crystal  symmetry  case  theory  remark  result  observed
InCu3Se4  No. 121  -  DFT (r2SCAN)  -  lattice constant a 5.638 angstrom; length of lattice vector c 11.20 angstrom; crystal density 5.798 g/cc; mean distance to the closest neighbouring atom 2.409 angstrom; shortest nearest-neighbor distance 2.379 angstrom  -
Ni4AgPdSn8  C2/m  -  HISS  -  atomic volume 19 A^3/atom  -
Sn4AgCo2(10-11) surface  No. 166  7.1 Å film  DFT-PBEsol  -  surface energy σ 1.0 J m⁻²  -
Zn3AuNi(010) surface  No. 11  3.7 Å film  hybrid DFT (HSE06)  -  electron work function 3.7 eV  -
chalcopyrite copper gallium sulfide  No. 122  rhenium-on-gallium substitution, 1 in 8  DFT (LDA)  doubtful: it includes the strain energy of another functional's geometry  substitution energy E_sub 3.0 eV  -
Mo2Nb4ZrHfB8  No. 10  -  SevenNet-l3i5 (machine-learned potential)  -  atomic volume 13 A^3/atom  -
NbTa4Hf3C8  No. 8  nitrogen-on-carbon substitution (site 2 of 8), 1 in 24  hybrid DFT (HSE06)  -  substitution energy E_sub -1.3 eV  -
Sn4Au3Ba2Ge  No. 115  neutral gold-site vacancy (5-fold site), 30-atom cell, from the pure elements  r2SCAN+rVV10+SOC  doubtful: it includes the strain energy of another functional's geometry  E_f 1.5 eV  -
HfTiO4  I41md  -  RPA@r2SCAN  -  energy relative to the composition-weighted average of TiO2 and HfO2 in their P42/mnm forms 24.32 meV/atom  -
Sc6NbO12  R-3  neutral O vacancy (4-fold site), 38-atom cell, from the pure elements  WC  doubtful: it includes the strain energy of another functional's geometry  E_f -0.1 eV  -
PtV11  No. 71  -  DFT (r2SCAN)  -  computed energy gap 0.0 eV  -
AlZn3La(100) surface  No. 107  8.6 Å film  DFT-PBEsol  -  surface energy σ 1.3 J m⁻²  -
TaSn3S6Se2  -  neutral Sn vacancy (next to 6 S) in a sheet, 36-atom cell, from the pure elements  r2SCAN+SOC  doubtful: it includes the strain energy of another functional's geometry  E_f 3.0 eV  -
Bi3Ga3Zr10  No. 189  -  TM  -  near-Fermi-level density of states (DOS, window half-width ≈ 0.4 eV) 0.652 states/eV per atom  -
In2Ag2GeO6  No. 12  -  DSH  -  computed largest gap near EF 3.077 eV; computed energy gap between occupied and unoccupied states 3.077 eV  -
ZrYAs(100) surface  No. 129  8.1 Å film  vdW-DF-cx  -  computed energy gap 0.0 eV  -
CaSrSi2N2  No. 11  -  DFT-PBEsol  -  avg. NN distance (Si) 1.712 angstrom  -
NbIr  Pmma  (100) surface, 13.7 Å film  DFT (r2SCAN)  -  electron work function 4.2 eV  -
La2CoAlO6  R-3  (11-20) surface, 5.4 Å film  HISS  doubtful: it includes the strain energy of another functional's geometry  surface energy σ 1.3 J m⁻²  -
Sn3La5O  No. 193  bismuth-on-tin substitution, 1 in 12  hybrid DFT (HSE06)  -  near-Fermi-level density of states (DOS, window half-width ≈ 0.4 eV) 0.431 states/eV per atom  -
vysotskite (palladium sulfide)  -  aluminum-on-palladium substitution (site 3 of 3), 1 in 16  PET-OMat-S (machine-learned potential)  -  substitution energy E_sub -1.1 eV  -
YAuSi  Cmc21  -  DFT (r2SCAN)  -  atomic volume 21 A^3/atom  YAuSi (P63mc): volume 20.03 Å³/atom (diffraction)
CoIr2Nb  No. 123  iron-on-cobalt substitution, 1 in 8  DFT (r2SCAN)  -  near-Fermi-level density of states (DOS, window half-width ≈ 0.4 eV) 0.552 states/eV per atom  -
MnAgZn  P4/nmm  -  DFT (r2SCAN)  -  near-Fermi-level density of states (DOS, window half-width ≈ 0.2 eV) 0.518 states/eV per atom  -